Calculated properties

Formula & Symmetry & Case & Theory & Remark & Cell volume per atom [Å3/atom] & measured \\
\hline
VTiSi2 & Pmc21, no. 26 & - & PET-OMat-S (machine-learned potential) & - & 14.0 & - \\
CuBa2TeO6 & I4/mmm, no. 139 & - & r2SCAN & - & 13.6 & CuBa2TeO6 (I4/m): volume 13.50 Å³/atom (diffraction) \\
Mo2TiCN2 & Cm, no. 8 & - & HSEsol & - & 9.6 & - \\
PdCaBaO4 & P2/m, no. 10 & - & PBEsol & - & 16.4 & - \\
Al6CoLa & P4/mmm, no. 123 & - & LAK & - & 18.8 & - \\
Cu2CrBr6 & R-3 & - & rVV10 & - & 24.6 & - \\
ZnCuPt2 & Fm-3m, no. 225 & - & PBEsol & - & 13.5 & - \\
wurtzite BeO & P63mc, no. 186 & - & PET-MAD-S 1.6+D3(BJ) (machine-learned potential) & - & 6.8 & volume 6.90 Å³/atom (diffraction) \\
In3CuLa4 & Pmm2, no. 25 & - & r2SCAN & - & 31.1 & - \\
W3Ta2Nb & Cmm2, no. 35 & - & optPBE-vdW & - & 17.2 & - \\
ZnGeP2 & P-4m2, no. 115 & +3% biaxial strain in the (001) plane & PBEsol & - & 20.2 & unstrained ZnGeP2 (I-42d): volume 20.05 Å³/atom (diffraction) \\
Sr2Ge & Fm-3m, no. 225 & -0.5% uniaxial strain along [111] & PBEsol & - & 36.1 & unstrained Sr2Ge (Pnma): volume 33.67 Å³/atom (diffraction) \\
InAgYCa & F-43m, no. 216 & - & OFR2 & - & 25.0 & - \\
RhIn2 & I4/mcm & - & BEEF-vdW & - & 20.9 & - \\
half-Heusler AlLiSi & - & - & LDA & - & 16.6 & volume 17.38 Å³/atom (diffraction) \\
ZnBaO2 & P3121, no. 152 & -3% uniaxial strain along [1-100] & rigid-ion Morse (force field) & - & 16.9 & unstrained ZnBaO2 (P3121): volume 17.00 Å³/atom (diffraction) \\
Ga3InAsSb2P & Pm & - & HSEsol & doubtful: the cell isn't fully relaxed & 25.7 & - \\
cubic perovskite ZnRbF3 & Pm-3m, no. 221 & - & PET-MAD-S 1.6 (machine-learned potential) & - & 13.8 & ZnRbF3 (P63/mmc): volume 14.50 Å³/atom (diffraction) \\
ZnTa4GeC2 & P-6m2, no. 187 & - & TM & - & 14.0 & - \\
MoTa3 & P4/mmm, no. 123 & - & r2SCAN+D3(BJ)-ATM+SOC & - & 17.2 & - \\
CrTa5 & C2/m, no. 12 & -1% uniaxial strain along [001] & PET-OMat-S (machine-learned potential) & - & 17.2 & - \\
Na3TeF & Pm-3m, no. 221 & - & r2SCAN & - & 20.3 & - \\
Al2GaN3 & I-4m2, no. 119 & +2.4% uniaxial strain along [100] & PBEsol & - & 10.9 & - \\
ZrTa2Rh9 & P-3m1 & -1% uniaxial strain along [11-20] & HSE06 & - & 14.4 & - \\
Mg2CaSe3 & Immm, no. 71 & - & MACE-MPA-0 (machine-learned potential) & - & 22.8 & - \\
InTa3 & P63/mmc, no. 194 & - & r2SCAN & - & 18.8 & - \\
Si2GeC & P-4m2, no. 115 & - & PET-OMAD-S (machine-learned potential) & - & 15.0 & - \\
Au2Nb3Ta5 & Amm2, no. 38 & - & BEEF-vdW & - & 18.2 & - \\
1T-TaSe2 & - & +2% uniaxial strain along [1-100] & HSE06+D3(BJ) & - & 20.5 & unstrained TaSe2 (P63/mmc): volume 21.58 Å³/atom (diffraction) \\
Mg5Se2STe2 & Cm, no. 8 & - & MS0 & - & 28.3 & - \\
GaPt2Mg & I4/mmm, no. 139 & - & r2SCAN & - & 14.9 & - \\
In3AsS3 & Cm, no. 8 & +4.5% uniaxial strain along [001] & r2SCAN & - & 28.9 & - \\